First-principles data

1. SrPdAl3 [I4mm], (100) surface, 6.5 Å film: optB86b-vdW (remark: doubtful) mean density of states in a window of roughly ±0.2 eV centred on E$_F$ 0.509 states/eV per atom
2. MnPd2Au [P4/mmm], Mg substituting for Mn, 25% Mg: DFT-PBEsol unit cell dimension a 3.962 Å, c 3.832 Å, average distance from the dopant site to its 12 nearest neighbors 2.787 Å, ΔV/V (per-atom volumes) 0.875 %
3. In5Ga2Te5Se2 [P1], neutral Se vacancy (next to 6 In), 42-atom cell: DFT (LDA) mean density of states in a window of roughly ±0.4 eV centred on E$_F$ 0.377 states/eV per atom
4. TiZnIn2 [P4/mmm]: HSE12s mean density of states in a window of roughly ±0.4 eV centred on E$_F$ 0.288 states/eV per atom, isotropic shear modulus μ (Hill approximation) 52.18 GPa, aggregate Young's modulus Y (VRH) 131.8 GPa, C$_{11}$ 167.3 GPa, C$_{12}$ 53.63 GPa, C$_{13}$ 56.21 GPa
5. W₂Ru₄IrPt [No. 38]: MACE-MPA-0 (machine-learned potential) isotropic shear modulus μ (Hill approximation) 179.2 GPa, aggregate Young's modulus Y (VRH) 462.4 GPa, highest Γ-point phonon frequency of the simulation cell 218.0 cm⁻¹, mixing energy relative to WRu$_2$Ir and WRu$_2$Pt in the Cmcm structure 0.169 meV per atom, Poisson's ratio from the Hill-averaged bulk and shear moduli 0.290, speed of sound (longitudinal, polycrystalline) 6.071 km/s
6. hexagonal F$_{14}$Sr$_4$Zn$_3$ [P$\bar{6}$2m, #189], Cl$_{F}$ (site 4 of 4), 1 in 28: DFT-PBEsol calculated widest band gap in the vicinity of the Fermi level 4.675 eV, calculated energy of the lowest unoccupied state relative to the highest occupied state 4.675 eV
7. orthorhombic InO$_4$W [Cmmm, #65]: DFT-r2SCAN mean density of states in a window of roughly ±0.2 eV centred on E$_F$ 0.182 states/eV per atom
8. monoclinic Ag$_2$Au$_3$In$_3$ [C2/m, #12], Pb$_{In}$ (next to 4 Ag and 6 Au), 1 in 9: DFT-r2SCAN substitution energy E$_{sub}$ 0.50 eV
9. rhombohedral BeCs$_4$P$_2$ [R$\bar{3}$m, #166], (11$\bar{2}$0) surface, 12.0 Å film: DFT-HSE06 ionization potential 2.36 eV
10. orthorhombic AuLaS$_2$ [Pmma, #51], Au$_{La}^{0}$, 32-atom cell: DFT-PBEsol calculated widest band gap in the vicinity of the Fermi level 0.704 eV, calculated energy of the lowest unoccupied state relative to the highest occupied state 0.000 eV
11. orthorhombic CuSi$_4$Zr$_2$ [Cmcm, #63], (001) surface, 7.3 Å film: DFT-r2SCAN mean density of states in a window of roughly ±0.2 eV centred on E$_F$ 0.399 states/eV per atom
12. tetragonal AgAl$_8$ [I4/mmm, #139], (110) surface, 12.1 Å film: r²SCAN+SOC (remark: doubtful) mean density of states in a window of roughly ±0.2 eV centred on E$_F$ 0.350 states/eV per atom
13. orthorhombic AlIn$_3$N$_2$P$_2$ [Amm2, #38], v$_{N}^{0}$ (next to 4 In), 32-atom cell, from the pure elements: DFT-PBEsol ΔE$_f$ 0.62 eV
14. TiB [Pnma], Pb substituting for Ti, 25% Pb: DFT-r2SCAN mean density of states in a window of roughly ±0.4 eV centred on E$_F$ 0.330 states/eV per atom
15. monoclinic CoFeNi$_5$Pd$_2$ [Cm, #8]: PET-OMat-S (machine-learned potential) B$_0$ 172 GPa
16. monoclinic PbSSnTe [Cm, #8], (010) surface, 8.6 Å film: DFT-r2SCAN surface formation energy 0.21 J m-2
17. rhombohedral MnPdS$_2$ [R$\bar{3}$m, #166], (11$\bar{2}$0) surface, 4.7 Å film: DFT-r2SCAN mean density of states in a window of roughly ±0.2 eV centred on E$_F$ 0.467 states/eV per atom, DOS spin polarization near E$_F$ 14.08 %, highest spin magnetic moment among all atomic sites 4.021 μB
18. tetragonal Pd$_2$Te [I4/mmm, #139], (001) surface, 4.1 Å film: rev-vdW-DF2 work function φ 4.60 eV
19. YScO2 [R-3m], neutral Y-on-Sc antisite, 28-atom cell, from the pure elements: DFT-HSE06 (remark: doubtful: it includes the strain energy of another functional's geometry) ΔE$_f$ 0.20 eV
20. ZrS2 [P63mc], Cl substituting for S (site 1 of 2), 1 in 16: PBE0 (remark: doubtful: the k-mesh, or the interpolation on it, may be too coarse) calculated widest band gap in the vicinity of the Fermi level 1.686 eV, cell spin magnetic moment 0.500 μB, highest spin magnetic moment among all atomic sites 0.080 μB [measured: undoped ZrS2 (phase not stated): band gap 1.68 eV (indirect)]
21. tetragonal Cu$_4$Nb$_4$Si$_4$Ta [I4/m, #87], v$_{Cu}^{0}$, 26-atom cell, from the pure elements: DFT (LDA) (remark: doubtful: it includes the strain energy of another functional's geometry) ΔE$_f$ 1.64 eV
22. trigonal C$_2$HfSc$_3$Sn$_2$ [P3m1, #156], v$_{C}^{0}$ (next to 3 Hf and 3 Sc), 32-atom cell: HISS mean density of states in a window of roughly ±0.4 eV centred on E$_F$ 0.314 states/eV per atom
23. ScVO4 [Cmcm]: MACE-MPA-0 (machine-learned potential) B$_0$ 77 GPa [measured: ScVO4 (zircon, I41/amd): bulk modulus 178 GPa (300 K, high-pressure powder XRD)]
24. orthorhombic AlMo$_5$PtTi [Pmm2, #25], Mo$_{Pt}^{0}$, 32-atom cell, from the pure elements: DFT-PBEsol ΔE$_f$ 1.08 eV
25. TiCo3, (0001) film, about 8 Å thick, with Mn for the outermost Ti: DFT-PBEsol average distance from each atom to its closest neighbor 2.393 Å, separation of the outermost nuclei along the surface normal 6.009 Å, minimum distance d$_{min}$ from a substitution site to any atom in the rest of the slab 2.341 Å
26. monoclinic STe$_2$Zn$_3$ [Cc, #9]: DFT-HSE06 atomic volume 25.7 Å³ per atom
27. monoclinic Ag$_8$Au$_2$In [C2/m, #12], (110) surface, 7.9 Å film: TM (remark: doubtful) mean density of states in a window of roughly ±0.2 eV centred on E$_F$ 0.351 states/eV per atom
28. Hf4InC2Sb, (11-20) film, about 8 Å thick (on the ordered crystal's own axes): DFT-HSE06 mean density of states in a window of roughly ±0.2 eV centred on E$_F$ 0.400 states/eV per atom
29. SrIr2Si2 [I4/mmm], neutral Si vacancy, 45-atom cell: DFT-PBEsol mean density of states in a window of roughly ±0.4 eV centred on E$_F$ 0.343 states/eV per atom
30. orthorhombic As$_4$B$_2$In$_3$P [Imm2, #44], (100) surface, 5.7 Å film: DFT-r2SCAN average distance from each atom to its closest neighbor 2.290 Å, z$_{max}$ − z$_{min}$ of the slab's atomic positions 4.795 Å, shortest interatomic contact 1.925 Å
31. monoclinic CN$_3$Nb$_2$Ti$_2$ [C2/m, #12], (010) surface, 4.6 Å film: DFT-HSE06 mean density of states in a window of roughly ±0.2 eV centred on E$_F$ 0.365 states/eV per atom
32. trigonal Hf$_4$Se$_{10}$Ta [P$\bar{3}$m1, #164]: r²SCAN+D3(BJ) unit cell dimension a 3.700 Å, c 31.06 Å